{"formula": "2H-LiNbS2", "sg": "P63/mmc", "case": "at 6 GPa", "xc": "DFT-PBEsol", "remark": "without LO-TO splitting", "highest zone-center phonon frequency [cm⁻¹]": 512}
{"formula": "GaBP2", "sg": "P3m1, trigonal", "xc": "DFT-PBEsol", "formation energy [eV per atom]": -0.15}
{"formula": "rock-salt SrSe", "sg": "Fm-3m", "case": "at 4 GPa", "experimental value": "SrSe (Fm-3m) at ambient pressure: density = 4.54 g/cm³; SrSe (cF8, Fm-3m) at ambient pressure: a = 6.23 Å", "xc": "DFT-PBEsol", "lattice constant a [Å]": 6.038, "density [g/cm³]": 5.026, "mean distance to the nearest neighbour [Å]": 3.019, "shortest distance from Se to its first shell of neighbours [Å]": 3.019, "longest distance from Se to its first shell of neighbours [Å]": 3.019, "change in volume [%]": -7.178}
{"formula": "AuAg2Pd", "sg": "P-6m2, hexagonal", "xc": "DFT-PBEsol", "bulk modulus [GPa]": 152}
{"formula": "zinc-blende beryllium telluride", "xc": "DFT-r2SCAN", "hole mass (harmonic mean over directions) [m_e]": 0.286}
{"formula": "wurtzite aluminum monophosphide", "sg": "P6_3mc, hexagonal", "experimental value": "AlP (zincblende, F-43m): band gap = 2.41 eV (300 K, indirect)", "xc": "DFT-PBEsol", "calculated band gap [eV]": 1.82}
{"formula": "chalcopyrite silver thioaluminate", "sg": "I-42d, tetragonal", "xc": "DFT-PBEsol", "elastic constant C44 [GPa]": 25.67, "highest zone-centre vibration of the computed cell [cm⁻¹]": 435.2, "Poisson's ratio (Hill average)": 0.370, "longitudinal speed of sound in a polycrystal [km/s]": 5.073, "transverse speed of sound in a polycrystal [km/s]": 2.302, "elastic Debye temperature [K]": 281.5}
{"formula": "fcc copper", "case": "biaxially strained by -0.8% in the (001) plane", "xc": "DFT-PBEsol", "resistivity times mean free path, ρλ (in the basal plane) [10⁻¹⁶ Ω m²]": 6.498, "resistivity times mean free path, ρλ (along c) [10⁻¹⁶ Ω m²]": 6.443, "energy relative to the unstrained cell [meV/atom]": 0.572, "mean in-plane stress, positive in tension [GPa]": -1.163}
{"formula": "WC-type hafnium monosulfide", "xc": "PET-OMAD-S (machine-learned potential)", "shear modulus (Hill average) [GPa]": 105.9, "Young's modulus (Hill average) [GPa]": 259.6, "elastic constant C11 [GPa]": 256.9, "elastic constant C12 [GPa]": 89.35, "elastic constant C13 [GPa]": 103.8, "elastic constant C33 [GPa]": 322.6}
{"formula": "MoSiC2", "sg": "R3m", "xc": "DFT-r2SCAN", "formation energy [eV per atom]": 0.22}
{"formula": "ordered In0.5Al0.5P", "sg": "P-4m2, tetragonal", "case": "biaxially strained by +0.8% in the (100) plane", "xc": "PET-OMat-S (machine-learned potential)", "energy relative to the unstrained cell [meV/atom]": 1.334, "mean in-plane stress, positive in tension [GPa]": 1.131}
{"formula": "L12 LaPd3", "xc": "DFT-r2SCAN", "remark": "without LO-TO splitting", "highest zone-center phonon frequency [cm⁻¹]": 150}
{"formula": "InAl2As2Sb", "sg": "I-4m2, tetragonal", "case": "lattice fixed to that of GaAl2As2Sb", "xc": "DFT-r2SCAN", "hole mass (harmonic mean over directions) [m_e]": 0.208}
{"formula": "rutile MgF2", "sg": "P42/mnm", "case": "+2% uniaxial strain along [001]", "experimental value": "unstrained MgF2 (rutile, P42/mnm): a = 4.64, c = 3.06 Å; unstrained MgF2 (sellaite, P42/mnm): density = 3.177 g/cm³ (X-ray)", "xc": "DFT-PBEsol", "lattice constant a [Å]": 4.615, "lattice constant c [Å]": 3.125, "density [g/cm³]": 3.109, "mean distance to the nearest neighbour [Å]": 1.984, "shortest distance from F to its first shell of neighbours [Å]": 1.984, "longest distance from F to its first shell of neighbours [Å]": 2.019}
{"formula": "MoCu", "sg": "P4/mmm", "xc": "DFT-PBE", "formation energy [eV per atom]": 0.24}
{"formula": "TiGa2", "sg": "P6/mmm, hexagonal", "xc": "DFT (LDA)", "net magnetic moment [μB per atom]": 0.00}
{"formula": "BaHg", "sg": "Pm-3m, cubic", "xc": "DFT-PBEsol", "remark": "without LO-TO splitting", "highest zone-center phonon frequency [cm⁻¹]": 75}
{"formula": "rock-salt burnt lime", "experimental value": "band gap = 6.9 eV (rocksalt)", "xc": "B3LYP", "calculated band gap [eV]": 5.66}
{"formula": "CaZn2P2", "sg": "P-3m1, trigonal", "case": "-2% [0001] uniaxial strain", "xc": "BLYP", "hole mass (harmonic mean over directions) [m_e]": 0.254, "energy relative to the unstrained cell [meV/atom]": 2.921, "uniaxial stress, positive in tension [GPa]": -2.211}
{"formula": "cubic tripotassium bismuthide", "xc": "WC", "remark": "doubtful", "hole mass (harmonic mean over directions) [m_e]": 0.177}
{"formula": "CdZn2SSe2", "sg": "I-4m2", "xc": "PET-OMat-S (machine-learned potential)", "formation energy [eV per atom]": -0.69}
{"formula": "Si2As2O", "sg": "Cmc2_1, orthorhombic", "xc": "DFT-PBE", "volume [Å³ per atom]": 21.0}
{"formula": "NaCl-type yttrium monoarsenide", "case": "biaxially strained by -1.5% in the (001) plane", "experimental value": "unstrained YAs (Fm-3m): volume = 24.21 Å³/atom (diffraction)", "xc": "DFT-PBE", "volume [Å³ per atom]": 24.1}
{"formula": "TiNbC2", "sg": "P-3m1, trigonal", "xc": "DFT-PBEsol", "volume [Å³ per atom]": 11.1}